Simulation summary

evGW0@PBEsol run on NaLi₂InF₆ (No. 146), neutral lithium-on-sodium antisite, 40-atom supercell finished: calculated largest energy gap near the Fermi level = 9.899 eV, calculated HOMO-LUMO gap = 9.899 eV
HSE06 hybrid DFT run on wadsleyite (magnesium orthosilicate), manganese-on-silicon substitution, 1 out of 8 finished: calculated largest energy gap near the Fermi level = 2.867 eV, calculated HOMO-LUMO gap = 2.867 eV, net spin magnetisation per cell = 3 μ_B, largest single-site spin moment (m_max) = 2.519 μ_B; vs expt.: undoped Mg2SiO4 (forsterite, Pnma): band gap 8.4 eV (single crystal)
HSE06 hybrid DFT run on Ga₂S₂Te (No. 109), palladium-on-gallium substitution, 1 out of 12 finished: calculated largest energy gap near the Fermi level = 1.828 eV, calculated HOMO-LUMO gap = 0.663 eV, net spin magnetisation per cell = 1 μ_B, largest single-site spin moment (m_max) = 0.372 μ_B
HSE06 hybrid DFT run on MgZnSn₂As₄ (No. 82), lead-on-tin substitution (site 1 of 2), 1 out of 10 finished: calculated largest energy gap near the Fermi level = 0.972 eV, calculated HOMO-LUMO gap = 0.972 eV
rMS-RPBEl run on Al3B2N5 (R3m), neutral N vacancy (site 5 of 5), 40-atom cell finished: calculated largest energy gap near the Fermi level = 2.227 eV, calculated HOMO-LUMO gap = 0.035 eV
PBE0-1/3 run on AgBi₃O₄Br₂ (No. 38), lead-on-bismuth substitution (site 2 of 3), 1 out of 9 finished: calculated largest energy gap near the Fermi level = 3.518 eV, calculated HOMO-LUMO gap = 3.518 eV, net spin magnetisation per cell = 1 μ_B, largest single-site spin moment (m_max) = 0.488 μ_B
r2SCAN meta-GGA run on gallium tantalate (GaTaO₄) (No. 109), neutral oxygen vacancy (next to 2 Ga and 1 Ta), 48-atom supercell (remark: doubtful: the cell isn't fully relaxed) finished: calculated largest energy gap near the Fermi level = 2.124 eV, calculated HOMO-LUMO gap = 2.124 eV; vs expt.: undoped GaTaO4 (P2/c): band gap 4.61 eV (powder, diffuse reflectance)
HSE06 hybrid DFT run on orthorhombic vanadium pentoxide (No. 59) finished: calculated largest energy gap near the Fermi level = 3.417 eV, calculated HOMO-LUMO gap = 3.417 eV; vs expt.: band gap 2.3 eV
r²SCAN+rVV10 run on stannite Cu₂ZnSiTe₄, silver-on-zinc substitution, 1 out of 4 finished: calculated largest energy gap near the Fermi level = 0.535 eV, calculated HOMO-LUMO gap = 0.000 eV; vs expt.: undoped Cu2ZnSiTe4 (tetragonal, I-42m): band gap 1.47 eV
HSE06 hybrid DFT run on tungsten dichloride dioxide (WO₂Cl₂), sulfur-on-chlorine substitution in a sheet, 12.5% S doping (remark: doubtful) finished: calculated largest energy gap near the Fermi level = 1.291 eV
HSE06 hybrid DFT run on Sr2MgMoO6 (P-1), S substituting for O (site 1 of 3), 1 in 24 (remark: doubtful: the cell isn't fully relaxed) finished: calculated largest energy gap near the Fermi level = 3.030 eV, calculated HOMO-LUMO gap = 3.030 eV; vs expt.: undoped Sr2MgMoO6 (P-1): optical gap 2.7 eV (at room temperature, from the onset of optical absorption)
DD-r²SCANH run on In2Si2O7 (C2/m) finished: calculated largest energy gap near the Fermi level = 6.393 eV, calculated HOMO-LUMO gap = 6.393 eV
DSH run on magnesium germanium nitride (MgGeN₂) (No. 122) finished: calculated largest energy gap near the Fermi level = 4.626 eV, calculated HOMO-LUMO gap = 4.626 eV; vs expt.: MgGeN2 (Pna21): band gap 4.28 eV (film, optical transmittance)
HSE06 hybrid DFT run on Li2Ba2SbBi (P-6m2), As substituting for Bi, 1 in 4 finished: calculated largest energy gap near the Fermi level = 1.212 eV, calculated HOMO-LUMO gap = 1.212 eV
HSE06 hybrid DFT run on CsRbBi₂S₄ (No. 5) finished: calculated largest energy gap near the Fermi level = 2.619 eV, calculated HOMO-LUMO gap = 2.619 eV
DD-RSH-CAM run on In₃GaAl₃N₇ (No. 8), carbon-on-nitrogen substitution (site 7 of 7), 1 out of 21 finished: calculated largest energy gap near the Fermi level = 1.759 eV, calculated HOMO-LUMO gap = 1.759 eV, net spin magnetisation per cell = 1 μ_B, largest single-site spin moment (m_max) = 0.416 μ_B